rutile TiO2 in P42/mnm, +3% biaxial strain in the (100) plane, other dimensions held / GFN1-xTB (tight binding) (remark: without LO-TO splitting) / highest zone-center phonon: 612 cm-1 [measured: unstrained TiO2 (rutile, P42/mnm): highest zone-centre phonon = 826 cm⁻¹ (Raman-active B2g mode)]
AsGa3N2Sb2 in Cm / MACE-MPA-0 (machine-learned potential) (remark: without LO-TO splitting) / highest zone-center phonon: 390 cm-1
B3Al4NAs6 in R3m / PET-OMAD-S+D3(BJ) (machine-learned potential) (remark: without LO-TO splitting) / highest zone-center phonon: 933 cm-1
B4N3P in Amm2 / GFN1-xTB (tight binding) (remark: without LO-TO splitting) / highest zone-center phonon: 1571 cm-1
Hg3MgS3Se in Pm / PET-MAD-S 1.6 (machine-learned potential) (remark: without LO-TO splitting) / highest zone-center phonon: 330 cm-1
AuGaS2 in C2/m / MACE-MPA-0 (machine-learned potential) (remark: without LO-TO splitting) / highest zone-center phonon: 273 cm-1
N2OSiTi in Cc / SevenNet-l3i5 (machine-learned potential) (remark: without LO-TO splitting) / highest zone-center phonon: 932 cm-1
BrPSn in P3m1 / LDA (remark: without LO-TO splitting) / highest zone-center phonon: 313 cm-1
GeSb2Te4, freestanding sheet / PBEsol (remark: without LO-TO splitting) / highest zone-center phonon: 186 cm-1
AlSb in F-43m, -3.6% biaxial strain in the (001) plane, other dimensions held / PBE (remark: without LO-TO splitting) / highest zone-center phonon: 334 cm-1 [measured: unstrained AlSb (F-43m): highest zone-centre phonon = 319 cm⁻¹ (infrared reststrahlen reflectivity)]
beta-MoSi2 in P6_222, (0001)-plane biaxial strain: +3.6% / PBEsol (remark: without LO-TO splitting) / highest zone-center phonon: 418 cm-1 [measured: unstrained MoSi2 (I4/mmm): highest zone-centre phonon = 440 cm⁻¹ (Raman scattering)]
CaH2O2, freestanding sheet, +1.5% in-plane biaxial strain / PBE (remark: without LO-TO splitting) / highest zone-center phonon: 3787 cm-1
Al2Mo in Fm-3m / r2SCAN (remark: doubtful; without LO-TO splitting) / highest zone-center phonon: 275 cm-1
alpha-BLiO2 / PBEsol (remark: without LO-TO splitting) / highest zone-center phonon: 1461 cm-1
CdCl2, sheet / PBE+U (remark: without LO-TO splitting) / highest zone-center phonon: 222 cm-1
MgPb2SSe2 in P-3m1 / PBE (remark: without LO-TO splitting) / highest zone-center phonon: 247 cm-1
SnGeSi6 in R3m, +3.6% biaxial strain in the (0001) plane, other dimensions held / SevenNet-0 (machine-learned potential) (remark: without LO-TO splitting) / highest zone-center phonon: 394 cm-1
GeO8Si2Zr in Imm2 / rigid-ion Morse (force field) (remark: without LO-TO splitting) / highest zone-center phonon: 1086 cm-1
Ir3Ag3Sb2 in P4mm / MACE-MPA-0 (machine-learned potential) (remark: without LO-TO splitting) / highest zone-center phonon: 152 cm-1
fluorite-type O2Sn / PET-MAD-S 1.6 (machine-learned potential) (remark: without LO-TO splitting) / highest zone-center phonon: 546 cm-1 [measured: O2Sn (rutile, P42/mnm): highest zone-centre phonon = 776 cm⁻¹ (single crystal, B2g, Raman)]
Ag3Cu3In2 in Pmm2 / PET-OMat-S (machine-learned potential) (remark: without LO-TO splitting) / highest zone-center phonon: 188 cm-1
Ga2NiZn in P-3m1 / PBEsol (remark: without LO-TO splitting) / highest zone-center phonon: 280 cm-1
Ga4P3Sb in Cm / PBEsol (remark: without LO-TO splitting) / highest zone-center phonon: 371 cm-1
LuSSeTl in R3m / MACE-MPA-0 (machine-learned potential) (remark: without LO-TO splitting) / highest zone-center phonon: 220 cm-1
GaSb, uniaxially strained by -1.6% along [001] / PBE (remark: without LO-TO splitting) / highest zone-center phonon: 217 cm-1 [measured: GaSb (F-43m): highest zone-centre phonon = 226 cm⁻¹ (by Raman scattering, on a bulk sample)]
Cu2GaO4Sc in P-3m1 / SevenNet-l3i5+D3(BJ) (machine-learned potential) (remark: without LO-TO splitting) / highest zone-center phonon: 749 cm-1
N6Ti5Zr in C2/m / GFN1-xTB (tight binding) (remark: without LO-TO splitting) / highest zone-center phonon: 476 cm-1
Pb2SeTe in R-3m, (0001)-plane biaxial strain: +1% / GFN1-xTB (tight binding) (remark: without LO-TO splitting) / highest zone-center phonon: 166 cm-1
CNTaTi in P4/mmm / MACE-MPA-0 (machine-learned potential) (remark: without LO-TO splitting) / highest zone-center phonon: 475 cm-1
BiRuO3 in R3c / CHGNet 0.3.0 (machine-learned potential) (remark: doubtful: it relaxed to a cell whose proportions differ from the given one's by over 8%; without LO-TO splitting) / highest zone-center phonon: 622 cm-1
AlN in Fm-3m, -4.5% biaxial strain in the (110) plane, other dimensions held / r2SCAN (remark: without LO-TO splitting) / highest zone-center phonon: 649 cm-1 [measured: AlN (F-43m): highest zone-centre phonon = 646 cm⁻¹ (film, infrared spectroscopic ellipsometry)]
GeSi2 in I-4m2 / PBE (remark: without LO-TO splitting) / highest zone-center phonon: 468 cm-1